Calculated properties

* α-BiB₃O₆: r2SCAN (remark: signs depend on the cell's orientation) piezoelectric polarisation per unit strain, e34 -0.54 C m⁻², piezoelectric polarisation per unit strain, e36 -0.33 C m⁻²
* orthorhombic ZrGeTe₄ (#36), electrons: r²SCAN + SOC (remark: The undoped crystal's own electrons and holes change the coefficient by 10 μV/K or more up to 10¹⁹ per cm³ at 600 K and up to 10¹⁹ at 900 K, and the second set's often at heavier doping and lower temperature too. Those values hang on the gap, and on giving electrons and holes the same relaxation time. r2SCAN usually makes a gap too narrow. HSE06 gives these bands a gap of 0.62 eV) thermopower at 900 K for a doping level of 1e+18 cm⁻³ -48 uV/K, thermopower at 900 K for a doping level of 1e+19 cm⁻³ -198 uV/K, thermopower at 900 K for a doping level of 1e+20 cm⁻³ -245 uV/K, thermopower at 900 K for a doping level of 1e+21 cm⁻³ -92 uV/K
* monoclinic ordered Sc₂Se₀.₅S₂.₅ (#12): r²SCAN + SOC (remark: The undoped crystal's own electrons and holes change the coefficient by 10 μV/K or more up to 10¹⁹ per cm³ at 600 K and up to 10²⁰ at 900 K, and the second set's often at heavier doping and lower temperature too. Those values, of which some even have their sign reversed, hang on the gap, and on giving electrons and holes the same relaxation time. r2SCAN usually makes a gap too narrow. HSE06 gives these bands a gap of 0.95 eV) undoped Seebeck coefficient at 300 K -295 uV/K, undoped Seebeck coefficient at 600 K -185 uV/K, undoped Seebeck coefficient at 900 K -145 uV/K
* tetragonal YbBi₂O₄Br (#123): r2SCAN volume 17.1 Å³/atom [observed: volume = 16.91 Å³/atom (diffraction)]